Al2As5In3 (space group Cm, no. 8), (001)-plane biaxial strain: -0.75% by DFT-r2SCAN -> energy relative to the unstrained cell 1.070 meV/atom, mean in-plane stress, positive in tension -0.860 GPa
NbMoS4 (space group R3m), -0.8% uniaxial strain along [1-100] by PBE+D3(BJ) -> volume 17.6 Å³ per atom
Ca3Mn2O7 (space group Cmcm, no. 63) by DFT-r2SCAN -> calculated band gap 0.49 eV [experiment: Ca3Mn2O7 (Cmc21): band gap = 1.29 eV (polycrystal, 295 K, diffuse reflectance)]
Ba2OS (space group R-3m, no. 166), (0001)-plane biaxial strain: -1% by DFT (LDA) -> volume 24.8 Å³ per atom